Calculated properties

GW (G₀W₀@PBE) gives rock-salt MgS (uniaxial strain ∥ [001]: +1%) a calculated lowest direct band-gap energy E$_{dir}$ of 5.155 eV.
HSE03 predicts that trigonal CaSe$_2$Zn (P3m1, #156) has a calculated lowest direct band-gap energy E$_{dir}$ of 2.264 eV.
In experiments on unstrained ZnSnP2 (I-42d), the band gap is 1.66 eV (298 K, direct). DFT-PBE predicts that ZnSnP2 (I-42d) (on the lattice of ZnSnAs2) (remark: doubtful: the gap is so narrow that the bands may be crossed or inverted) has a calculated lowest direct band-gap energy E$_{dir}$ of 0.116 eV.
GW (G₀W₀@PBE) gives half-Heusler HfNiSn (F-43m) a calculated lowest direct band-gap energy E$_{dir}$ of 1.859 eV.
HSE06@PBE gives tetragonal AsIn$_3$P$_2$ (I$\bar{4}$m2, #119) a calculated lowest direct band-gap energy E$_{dir}$ of 0.934 eV.
DFT (LDA) predicts that strontiofluorite (F$_2$Sr) (biaxially strained by -2.4% in the (001) plane, cell otherwise fixed) has a calculated lowest direct band-gap energy E$_{dir}$ of 7.194 eV.
HSE06@PBE gives PbFCl-type CaClF (biaxially strained by +3% in the (001) plane, cell otherwise fixed) a calculated lowest direct band-gap energy E$_{dir}$ of 7.417 eV.
DFT-PBEsol gives B1 HLi a calculated lowest direct band-gap energy E$_{dir}$ of 2.724 eV.
In the lab, TeZn (P63mc) shows a band gap of 2.3 eV (nanostructure, micro-photoluminescence of single nanowires at room temperature). DFT-PBEsol predicts that wurtzite TeZn (P6$_3$mc, #186) (at a pressure of 1.5 GPa) has a calculated lowest direct band-gap energy E$_{dir}$ of 1.401 eV.
Experimentally, unstrained BAs (zinc blende, F-43m) has a smallest direct gap of 4.12 eV (300 K, spectroscopic ellipsometry). PBE0 predicts that cubic BAs (F-43m) (+0.8% biaxial strain in the (111) plane) has a calculated lowest direct band-gap energy E$_{dir}$ of 4.739 eV.
HSE06@PBE predicts that antifluorite Na$_2$Te (uniaxial strain ∥ [001]: -3%) has a calculated lowest direct band-gap energy E$_{dir}$ of 2.808 eV.
HSEsol gives tetragonal STeZn$_2$ (P$\bar{4}$m2, #115) ((001)-plane biaxial strain: -1.5%) a calculated lowest direct band-gap energy E$_{dir}$ of 1.767 eV.
As measured, SrTe (Fm-3m) at ambient pressure has a smallest direct gap of 3.6 eV (optical spectroscopy). GW (G₀W₀@PBE) gives B1 SrTe (at a pressure of 1 GPa) a calculated lowest direct band-gap energy E$_{dir}$ of 3.501 eV.
Measurements on O2Zr (tetragonal, P42/nmc) find a smallest direct gap of 5.87 eV (film, nanostructure, 5 nm layers in Al2O3 nanolaminate, Al2O3 absorption subtracted, optical transmission and reflection). DFT (LDA) predicts that t-O$_2$Zr has a calculated lowest direct band-gap energy E$_{dir}$ of 4.012 eV.
DFT-PBEsol predicts that orthorhombic MgSSeZn (Pmm2, #25) (biaxially strained by +2.4% in the (010) plane, cell otherwise fixed) has a calculated lowest direct band-gap energy E$_{dir}$ of 1.796 eV.
Measurements on CdS (F-43m) find a band gap of 2.42 eV (sphalerite, 298 K). PBE0 predicts that zinc-blende CdS has a calculated lowest direct band-gap energy E$_{dir}$ of 2.897 eV.